PW91 run on Fe3CoB4 (iron cobalt boride) (space group Pm, No. 6), -3.6% [010] uniaxial strain finished: total magnetic moment per atom = 0.45 μ_B/atom
DFT (LDA) run on VSnS4 (vanadium tin sulfide) (space group P-3m1, No. 164) finished: total magnetic moment per atom = 0.17 μ_B/atom
DFT (LDA) run on ilmenite (TiFeO3), -2.4% isotropic strain within the (0001) plane finished: total magnetic moment per atom = 0.80 μ_B/atom
DFT-PBE run on MnZnO2 (manganese zinc oxide) (space group P3m1, No. 156), magnetic moments reversed on every other (10-10) plane finished: total magnetic moment per atom = 0.00 μ_B/atom
DFT (LDA) run on bismuth ferrite (BiFeO3) (space group R3m, No. 160) finished: total magnetic moment per atom = 0.00 μ_B/atom; vs experiment: BiFeO3 (perovskite): saturation moment per atom 0.01 μB (in a saturating field, 5 K, weak ferromagnetism of canted antiferromagnet, epitaxial film, SQUID magnetometry)
PBE+U run on NiInF5 (nickel indium fluoride) (space group Cmcm, No. 63) finished: total magnetic moment per atom = 0.00 μ_B/atom
RPBE run on LiCoF4 (lithium cobalt fluoride) (space group P21/c, No. 14), +2% [100] uniaxial strain (remark: not the ground state) finished: total magnetic moment per atom = 0.67 μ_B/atom
DFT (LDA) run on face-centered cubic nickel finished: total magnetic moment per atom = 0.61 μ_B/atom; vs experiment: saturation moment per atom 0.616 μB (extrapolated to 0 K)
DFT (r2SCAN) run on SrFe2HfO6 (strontium iron hafnium oxide) (space group R3, No. 146), +2% isotropic strain within the (0001) plane finished: total magnetic moment per atom = 0.00 μ_B/atom
HSEsol run on nickel chloride (NiCl2) (space group C2/m, No. 12) (remark: not the ground state) finished: total magnetic moment per atom = 0.00 μ_B/atom
DFT-PBE run on intermetallic CrAu4 (space group I4/m, No. 87) finished: total magnetic moment per atom = 0.77 μ_B/atom
DFT (LDA) run on Pb2TiTaO6 (space group P4/mmm), +1.6% uniaxial strain along [110] (remark: doubtful) finished: total magnetic moment per atom = 0.00 μ_B/atom
PW91 run on LaCrGe3 (space group P63/mmc), -3% biaxial strain in the (0001) plane, other dimensions held finished: total magnetic moment per atom = 0.26 μ_B/atom; vs experiment: unstrained LaCrGe3 (hexagonal, P63/mmc): saturation moment per atom 0.25 μB
DFT (r2SCAN) run on ZrVO4 (zirconium vanadium oxide) (space group Pmc21, No. 26) finished: total magnetic moment per atom = 0.17 μ_B/atom
WC run on FeTaS4 (iron tantalum sulfide) (space group P-6m2, No. 187), (0001) in-plane biaxial strain of +4.5%, no out-of-plane cell relaxation finished: total magnetic moment per atom = 0.28 μ_B/atom
MS2 run on VMnAs (vanadium manganese arsenide) (space group P4/nmm, No. 129), +2.25% isotropic strain within the (100) plane (remark: doubtful: the cells may differ in a second way, such as a distortion that only some of them made, so their differences needn't come from the stated change) finished: total magnetic moment per atom = 1.02 μ_B/atom